r²SCAN gives LaGeS3 in P21/c an atomic volume of 24.1 Å³/atom.

r²SCAN gives Ga2AgSr2 in C2/m an atomic volume of 27.5 Å³/atom.

r²SCAN+rVV10 predicts that In5AgS8 in P-42m has an atomic volume of 25.1 Å³/atom.

r²SCAN gives PtMg2Si2 in P4/mbm an atomic volume of 16.7 Å³/atom.

r²SCAN gives Gd2GeWO8 in I-4 an atomic volume of 12.3 Å³/atom.

r²SCAN predicts that PbSr2Ge2 in Cmmm has an atomic volume of 29.1 Å³/atom.

r²SCAN predicts that Al2GaPt4Y in R-3m has an atomic volume of 16.9 Å³/atom.

r²SCAN+rVV10 gives Ga2InNaCl8 in P-3 an atomic volume of 26.4 Å³/atom.

r²SCAN+rVV10 gives K2RbBr3 in Immm an atomic volume of 36.7 Å³/atom.

r²SCAN gives Al2InTi9 in P4/mmm an atomic volume of 17.1 Å³/atom.

r²SCAN predicts that CuNi3La2Sb4 in P-4m2 has an atomic volume of 20.5 Å³/atom.

r²SCAN+rVV10 gives VNiTe in P-3m1 an atomic volume of 18.6 Å³/atom.

r²SCAN predicts that Ga6Fe6U in Immm has an atomic volume of 14.3 Å³/atom.

As measured, AlZr3 (Pm-3m) has a volume of 21.18 Å³/atom (diffraction). r²SCAN gives D019 AlZr3 an atomic volume of 21.1 Å³/atom.

r²SCAN predicts that InIrY in P-62m has an atomic volume of 21.2 Å³/atom.

r²SCAN+rVV10 predicts that C24H10Cl4N2 in C2/c has an atomic volume of 11.6 Å³/atom.